We ran vdW-DF-C09 on CdNiO4 (Amm2, no. 38) and found that its cell volume per atom is 10.4 Å3/atom.
We ran PBE+D3(BJ) on VW3S7Se (P3m1, no. 156) and found that its cell volume per atom is 17.4 Å3/atom.
We ran GGA-PBEsol on InYN2 (Cm, no. 8) (+2.4% biaxial strain in the (010) plane) and found that its cell volume per atom is 13.9 Å3/atom.
When Ti2NiAl5 (P2) is calculated with r²SCAN, the cell volume per atom is 15.1 Å3/atom.
We ran DFT-LDA on TiO2 (P3121, no. 152) and found that its cell volume per atom is 16.5 Å3/atom. Experimentally, TiO2 (P42/mnm) has a volume of 10.39 Å³/atom (300 K, diffraction).
When TiAlGeN (P-6m2, no. 187) (at 1.5 GPa) is calculated with rev-vdW-DF2, the cell volume per atom is 15.9 Å3/atom.
When α-AlTi3C2 (-1% biaxial strain in the (0001) plane) is calculated with GGA-PBEsol, the cell volume per atom is 12.2 Å3/atom.
When CoZnOSe (P3m1) is calculated with GGA-PBEsol, the cell volume per atom is 15.7 Å3/atom.
We ran SevenNet-0 (machine-learned potential) on Al5Ga3N8 (P3m1, no. 156) (P3m1 order with 38% unlike pairs) and found that its cell volume per atom is 11.0 Å3/atom.
We ran GGA-PBEsol on Ti2VHfO8 (Cmmm, no. 65) (+1.6% uniaxial strain along [100]) and found that its cell volume per atom is 10.8 Å3/atom.
When SnAgNi2 (Fm-3m, no. 225) (+3% uniaxial strain along [111]) is calculated with DFT-LDA, the cell volume per atom is 13.9 Å3/atom.
We ran MACE-MPA-0+D3(BJ) (machine-learned potential) on Y3Si6N11 (P4bm, no. 100) and found that its cell volume per atom is 11.8 Å3/atom.
When NbTaAl2N4O2 (P1, no. 1) (-1.6% uniaxial strain along [100]) is calculated with PET-OMat-S (machine-learned potential), the cell volume per atom is 16.4 Å3/atom.
When rock-salt HfC (Fm-3m) is calculated with GGA-PBE, the cell volume per atom is 12.6 Å3/atom.
When Ag3NaI4 (P-43m, no. 215) is calculated with vdW-DF-C09, the cell volume per atom is 36.4 Å3/atom.
When GaScN2 (P-4m2, no. 115) (+1.5% uniaxial strain along [100]) is calculated with DFT-LDA, the cell volume per atom is 12.6 Å3/atom.